According to DFT-PBE, InAlP2 (P-4m2) has a computed largest Eg near the Fermi energy of 1.633 eV and a computed ε(lowest unoccupied) − ε(highest occupied) of 1.633 eV. Measurements on Al0.5In0.5P (alloy, F-43m) find a smallest direct gap of 2.69 eV (film, 5 K).
According to vdW-DF-cx, neutral interstitial Cu (Cu_i) in zinc-blende CHf (F-43m, No. 216) (simulation box of 32 atoms) has a computed largest Eg near the Fermi energy of 0.314 eV and a computed ε(lowest unoccupied) − ε(highest occupied) of 0.000 eV.
According to PBE0, Bi substituting for Te (site 3 of 5) in Cd3Mn2Te5 (Cm) (1 in 15) has a computed largest Eg near the Fermi energy of 0.578 eV, a computed ε(lowest unoccupied) − ε(highest occupied) of 0.000 eV, a total spin magnetic moment of the cell of 29 Bohr magnetons and a largest local spin magnetic moment μ_spin of 4.528 Bohr magnetons.
At the DFT-PBE level, a neutral O interstitial in Zn4GeSiO8 (I-4) (42-atom cell) shows a computed largest Eg near the Fermi energy of 1.842 eV and a computed ε(lowest unoccupied) − ε(highest occupied) of 1.842 eV.
According to DFT-PBEsol, the neutral Th self-interstitial (Th_i) in O6ThTi2 (C2/c, No. 15) (simulation box of 36 atoms) has a computed largest Eg near the Fermi energy of 2.641 eV and a computed ε(lowest unoccupied) − ε(highest occupied) of 0.174 eV.
At the DFT (r2SCAN) level, GaB5As6 (Pmm2) shows a computed largest Eg near the Fermi energy of 0.576 eV and a computed ε(lowest unoccupied) − ε(highest occupied) of 0.576 eV.
At the hybrid DFT (HSE06) level, O8SiSnZn4 (I-4, No. 82) shows a computed largest Eg near the Fermi energy of 3.635 eV and a computed ε(lowest unoccupied) − ε(highest occupied) of 3.635 eV.
At the DFT-PBEsol level, Mg2CdZnO4 (R-3m) shows a computed largest Eg near the Fermi energy of 1.751 eV and a computed ε(lowest unoccupied) − ε(highest occupied) of 1.751 eV.
According to PBE0@PBE, a neutral vacancy on the S sublattice (V_S) (site 2 of 2) in AlGaIn2S6 (R3, No. 146) (simulation box of 30 atoms) (remark: doubtful) has a computed largest Eg near the Fermi energy of 2.122 eV and a computed ε(lowest unoccupied) − ε(highest occupied) of 2.122 eV.
According to BLYP+D3(BJ), AlF3 (Pm-3m) has a computed largest Eg near the Fermi energy of 7.422 eV and a computed ε(lowest unoccupied) − ε(highest occupied) of 7.422 eV. Experimentally, AlF3 (R-3c) has a band gap of 11.0 eV (approximate value).
At the HSEsol level, a Zn atom occupying a Sc lattice site (Zn_Sc) (site 2 of 2) in CdS4Sc2 (I-4, No. 82) (1 of 10 replaced) shows a computed largest Eg near the Fermi energy of 2.943 eV, a computed ε(lowest unoccupied) − ε(highest occupied) of 0.353 eV, a total spin magnetic moment of the cell of 1 Bohr magnetons and a largest local spin magnetic moment μ_spin of 0.126 Bohr magnetons. As measured, undoped CdS4Sc2 (spinel, Fd-3m) has a band gap of 2.3 eV.
At the PBE0@PBE level, Ga substituting for Al (site 1 of 4) in Al4PAs3 (R3m) (under +3% of biaxial strain in the (0001) plane ({111} on the underlying cubic axes), 1 in 16) (remark: doubtful) shows a computed largest Eg near the Fermi energy of 2.448 eV.
At the DFT (LDA) level, Ga4Te2SeS (P3m1) shows a computed largest Eg near the Fermi energy of 0.359 eV and a computed ε(lowest unoccupied) − ε(highest occupied) of 0.359 eV.
According to HSE06@PBE, 4H-S2Sn (P63mc, No. 186) has a computed largest Eg near the Fermi energy of 1.893 eV and a computed ε(lowest unoccupied) − ε(highest occupied) of 1.893 eV. Experimentally, it has a band gap of 2.22 eV (4-layer polytype, optical absorption).
At the BLYP level, S8Sn3Zr (R-3m, No. 166) shows a computed largest Eg near the Fermi energy of 0.656 eV and a computed ε(lowest unoccupied) − ε(highest occupied) of 0.656 eV.
According to DFT (r2SCAN), N substituting for O (site 2 of 3) in Mg3Zn2HgO6 (C2) (1 in 18) (remark: doubtful) has a computed largest Eg near the Fermi energy of 0.780 eV.